Computed values

β-nickel diarsenide; r²SCAN; density of states N(E) averaged over approximately E_F ± 0.2 eV: 0.354 states/eV per atom
MgCo₆Ge₆ [P6/mmm], +1.2% [112̄0] uniaxial strain; PBEsol; density of states N(E) averaged over approximately E_F ± 0.4 eV: 0.627 states/eV per atom; strain energy: 1.360 meV per atom; applied uniaxial stress (σ > 0 for tension): 3.098 GPa
V₂Se₈I [I422]; PET-MAD-S 1.6 (machine-learned potential); average volume per atom: 26.9 A^3/atom
rock salt titanium mononitride; PET-MAD-S 1.6 (machine-learned potential); average volume per atom: 9.5 A^3/atom; vs experiment: volume = 9.51 Å³/atom (diffraction)
LaRu2Cd2B [P4/mmm], +4.5% biaxial strain in the (001) plane; LDA; average volume per atom: 18.5 A^3/atom
RuCoPtNi [Pmmm], with the lattice vectors of FeCoPtNi; rev-vdW-DF2; density of states N(E) averaged over approximately E_F ± 0.2 eV: 1.625 states/eV per atom; spin polarization near E_F: -13.55 %; highest spin magnetic moment among all atomic sites: 1.043 μB
La₂CrMnS₆ [Fm3̄m]; PBEsol; density: 5.001 g/cm³; average nearest-neighbor distance: 2.475 angstrom; lattice parameter a: 9.152 angstrom; ⟨d⟩ from the Cr site to its 6 NNs: 2.293 angstrom
PbGe [P6₃mc]; LDA; average volume per atom: 29.2 A^3/atom